Computed values

With hybrid DFT (HSE06), we obtain for the (110) surface of Si (slab thickness 5.8 Å, H-passivated) an ionization potential of 5.3 eV.

With DFT (r2SCAN), we obtain for the (10-11) surface of ilmenite-type KSbO3 (film thickness 18.2 Å) an ionization potential of 5.0 eV.

With rev-vdW-DF2, we obtain for the (110) surface of MgGeP2 (I-42d) (8.2 Å film) an ionization potential of 5.5 eV.

With DFT (PBEsol), we obtain for a Fe_Ti center in a sheet of TiSSe (8.33% Fe-doped) an ionization potential of 6.1 eV.

Calculations on a nanosheet of trigonal InGaSeTe (P3m1, no. 156) (1 ML) with HSE06@PBE (remark: doubtful) yield an ionization potential of 5.5 eV.

With DFT (PBEsol), we obtain for the (100) surface of tetragonal BaSrHfZrO6 (I-4, no. 82) (film thickness 11.7 Å) an ionization potential of 5.8 eV.

With DFT (PBEsol), we obtain for a nanosheet of WSeTe (remark: doubtful) an ionization potential of 5.3 eV.

With revPBE, we obtain for the (11-20) surface of trigonal InGaAlAs3 (P3m1, no. 156) (film thickness 6.2 Å) an ionization potential of 4.9 eV.

Calculations on a nanosheet of monoclinic ordered Sb2Se1.5Te1.5 (Pm, no. 6) (layer count 2) with PBE+D3(BJ) (remark: doubtful) yield an ionization potential of 5.2 eV.

With PBE+D3(BJ), we obtain for the (010) surface of monoclinic BeHgZnTe3 (Cm, no. 8) (film thickness 8.5 Å) an ionization potential of 5.1 eV.

With DFT (PBEsol), we obtain for the (100) surface of orthorhombic TiSiO4 (Pmn21, no. 31) (film thickness 8.4 Å) an ionization potential of 6.2 eV.

Calculations on the (11-20) surface of trigonal InGaSbAs (P3m1, no. 156) (film thickness 8.7 Å) with SCAN yield an ionization potential of 5.1 eV.

With hybrid DFT (HSE06), we obtain for a nanosheet of trigonal Pt3SSe5 (P31m, no. 157) (layer count 2) (remark: doubtful) an ionization potential of 5.4 eV.

With DFT (PBE), we obtain for the (111) surface of antifluorite K2PtBr6 (film thickness 5.8 Å) an ionization potential of 6.3 eV.

With HSE06@PBE, we obtain for the (11-20) surface of trigonal AlBN2 (P3m1, no. 156) (film thickness 4.3 Å) an ionization potential of 5.8 eV.

With r²SCAN+rVV10, we obtain for the (11-20) surface of rhombohedral In2GaAl2As5 (R3m, no. 160) (film thickness 8.3 Å) an ionization potential of 5.4 eV.

Calculations on the (11-20) surface of trigonal InGaPSb (P3m1, no. 156) (film thickness 8.4 Å) with DFT-LDA yield an ionization potential of 5.2 eV.

Calculations on the (11-20) surface of Al2NP (P3m1) (8.6 Å film) with DFT (PBEsol) yield an ionization potential of 5.1 eV.

Calculations on a sheet of Janus PtSSe (P3m1) (2 layers) with vdW-DF-C09 (remark: doubtful) yield an ionization potential of 4.7 eV.

With PW91, we obtain for the (110) surface of cubic SrCaOsH6 (F-43m, no. 216) (film thickness 7.8 Å) an ionization potential of 4.0 eV.

With DFT (r2SCAN), we obtain for the (10-10) surface of Al5GaN6 (P31m) (9.4 Å film) an ionization potential of 6.0 eV.

With DFT-LDA, we obtain for a nanosheet of rhombohedral InGaSSe (R3m, no. 160) (1 ML) (remark: doubtful) an ionization potential of 5.9 eV.

Calculations on a nanosheet of GeSSe with hybrid DFT (HSE06) (remark: doubtful) yield an ionization potential of 6.5 eV.

Calculations on the (110) surface of zinc-blende ZnSe (F-43m) (9.8 Å film) with hybrid DFT (HSE06) yield an ionization potential of 6.2 eV. When it is measured, the ionisation energy is 6.82 eV ((110) face).

Calculations on the (11-20) surface of NaMoO2 (R-3m) (5.6 Å film) with DFT (PBEsol) yield an ionization potential of 2.1 eV.

With r²SCAN+rVV10, we obtain for a nanosheet of 3R-MoSe2 (layer count 5) (remark: doubtful) an ionization potential of 5.2 eV.

With DFT (r2SCAN), we obtain for the (010) surface of polar orthorhombic ZrO2 (film thickness 5.1 Å) an ionization potential of 7.5 eV.

With LAK, we obtain for the (11-20) surface of trigonal LaBiS3 (P3m1, no. 156) (film thickness 6.9 Å) an ionization potential of 5.4 eV.

With DFT (PBE), we obtain for the (001) surface of beta-GaAlO3 (film thickness 11.0 Å) an ionization potential of 6.8 eV.

Calculations on a sheet of beta-GaSe (P63/mmc) (3 layers) with DFT-LDA yield an ionization potential of 5.5 eV. As measured, GaSe (phase not stated) has an ionisation energy of 5.4 eV.

With revPBE, we obtain for the (100) surface of Al5P4As (I-4) (13.2 Å film) an ionization potential of 5.0 eV.

With PBEsol+D3, we obtain for a nanosheet of rhombohedral SnZnSe2 (R3m, no. 160) (1 ML) (remark: doubtful) an ionization potential of 5.2 eV.